Simulation summary

Formula & Space group & Method & Result & measured \\
\hline
Ti$_{2}$K$_{6}$O$_{7}$ & P2$_{1}$/c & DFT (r2SCAN) & formation enthalpy -2.42 eV/atom & - \\
VCa$_{2}$N$_{3}$ (10$\bar{1}$) & C2/c & r2SCAN+rVV10 & γ$_{surf}$ 1.38 J m-2 & - \\
PtNiLa$_{2}$O$_{6}$ (10$\bar{2}$) & P2$_{1}$/c & DFT (r2SCAN) & γ$_{surf}$ 1.47 J m-2 & - \\
Ga3AlO6 & R-3 & DFT (r2SCAN) & volume per atom 9.3 Å3/atom & - \\
zinc-blende CdSe & F-43m & hybrid DFT (HSE06) & magnetization M 0.00 μ_B/atom & - \\
InCr3Tc2Se8 & R-3m & DFT (r2SCAN) & crystal density 5.98 g/cm3; energy above the lowest-energy combination of other phases 276 meV atom⁻¹; E$_{coh}$ 3.68 eV/atom & - \\
ordered HgSe$_{0.75}$S$_{0.25}$ & Pmn2$_{1}$ & Boltzmann equation in r2SCAN+rVV10 & ⟨Γ/ω⟩ (phonon BTE, r2SCAN, 300 K) 25.50 % & - \\
wurtzite gallium monophosphide & P6$_{3}$mc & r2SCAN+rVV10 & aa component of the lattice thermal conductivity tensor at room temperature (BTE with r2SCAN force constants) 114.10 W m⁻¹ K⁻¹; BTE-calculated b-direction phonon thermal conductivity κ$_{ph}$ at room temperature in r2SCAN 114.10 W m⁻¹ K⁻¹; c-axis lattice thermal conductivity at room temperature from the Boltzmann transport equation with r2SCAN 107.93 W m⁻¹ K⁻¹; phonon mean free path at 50% cumulative lattice thermal conductivity at room temperature (BTE, r2SCAN) 1056.2 nm; isotope-pure κ$_{ph}$ at room temperature, averaged over directions (BTE, r2SCAN) 123.82 W m⁻¹ K⁻¹; four-phonon scattering fraction for heat-carrying modes at room temperature from the Boltzmann transport equation with r2SCAN 20.6 % & GaP (F-43m): thermal conductivity 0.77 W/(cm K), or 77 W/(m K) (300 K, n-type); GaP (cubic, F-43m): thermal conductivity 0.77 W/(cm K) (300 K) \\
BeZr$_{3}$N & Cmcm & DFT (r2SCAN) & formation enthalpy -0.92 eV/atom & - \\
Ho3SnTe2 & C2/m & optB86b-vdW & crystal density 8.38 g/cm3; energy above the lowest-energy combination of other phases -10 meV atom⁻¹; total DOS at the Fermi energy 0.32 per eV per atom & - \\
TbFe4C & P6/mmm & DFT (r2SCAN) & volume per atom 12.9 Å3/atom & - \\
cadmium difluoride (CdF$_{2}$) & P4$_{2}$/mnm & r2SCAN0 & volume per atom 15.0 Å3/atom & CdF2 (Fm-3m): volume 13.03 Å³/atom (diffraction) \\
HfSc$_{3}$N$_{4}$ & Cmmm & phonons alone in PBEsol, at 300 K & electron mean free path at room temperature 17.5 nm & - \\
SnHfY & I4/mmm & DFT (r2SCAN) & magnetization M 0.49 μ_B/atom & - \\
ordered Mg$_{0.8}$Zn$_{0.2}$Se & Cmc2$_{1}$ & Meep, on r2SCAN with the gap of HSE06 & efficiency of one zone of a flat lens at a wavelength of 633 nm 39.7 % & - \\
Ag2BeGeO4 & I-4 & hybrid DFT (HSE06) & calculated direct gap E$_{g}$^dir 2.52 eV; bandgap calculated with spin–orbit coupling (SOC) 2.17 eV & - \\